DFT results

compound & space group & case & method & remark & result & experiment \\
\hline
rock-salt tin monotelluride & Fm-3m & - & revPBE & - & volume 33.6 Å³ per atom & volume 31.55 Å³/atom (diffraction) \\
LaScO3 & P3m1 & - & DFT-PBE & - & hole mass (harmonic mean over directions) 1.903 m_e & - \\
LN & C2/m & - & LAK & - & calculated band gap 4.14 eV & LiNbO3 (trigonal, R3c): band gap 4.0 eV \\
InGeSbTe4 & I-4m2 & - & DFT (LDA) & - & formation energy -0.05 eV per atom & - \\
NbLaSr2O6 & Pmm2 & biaxially strained by +1.5% in the (001) plane & DFT-PBEsol & - & volume 17.3 Å³ per atom & - \\
B-tantalum(V) oxide & - & - & DFT-PBE & doubtful & mean distance to the nearest neighbour 1.907 Å; lattice constant a 12.94 Å & a = 12.785, b = 4.854, c = 5.528 Å (X-ray powder diffraction, on the paper's own axes) \\
alpha-LiAlO2 & R-3m & +1.2% biaxial strain in the (0001) plane & DFT (LDA) & - & calculated smallest direct gap 6.224 eV & - \\
NiCo3SiGe & Pm & biaxially strained by +4.5% in the (010) plane & DFT-PBE & - & calculated band gap 0.00 eV & - \\
IrRuSi4 & R-3m & biaxially strained by +1% in the (0001) plane & PET-MAD-S 1.6 (machine-learned potential) & doubtful: it relaxed to a cell whose proportions differ from the given one's by over 8% & energy relative to the unstrained cell 2.392 meV/atom; mean in-plane stress, positive in tension 2.369 GPa & - \\
InLiTl2Cl6 & P-3m1 & - & PET-OMat-S (machine-learned potential) & - & volume 28.9 Å³ per atom & - \\
D022 vanadium trialuminide & I4/mmm & - & DFT-PBE & - & volume 14.7 Å³ per atom & - \\
NaCl-type silver monofluoride & - & - & DFT (LDA) & doubtful & density of states within about 0.2 eV of the Fermi level 0.255 states/eV per atom & - \\
GeSc4Te7 & P-3m1 & - & rev-vdW-DF2 & - & formation energy -1.00 eV per atom & - \\
WSSe & P-6m2 & biaxially strained by -2.4% in the (0001) plane & PET-MAD-S 1.6+D3(BJ) (machine-learned potential) & - & lowest optical phonon at the zone centre (negative if imaginary) 14.51 cm⁻¹ & - \\
SnTi2PbO6 & P4/mmm & at 4.5 gigapascals & B3LYP & - & calculated band gap 2.61 eV & - \\
AlIn3Sb2Bi2 & Fmm2 & -2% uniaxial strain along [010] & DFT-PBE & - & density of states within about 0.2 eV of the Fermi level 0.292 states/eV per atom; energy relative to the unstrained cell 0.988 meV/atom; uniaxial stress, positive in tension -0.536 GPa & - \\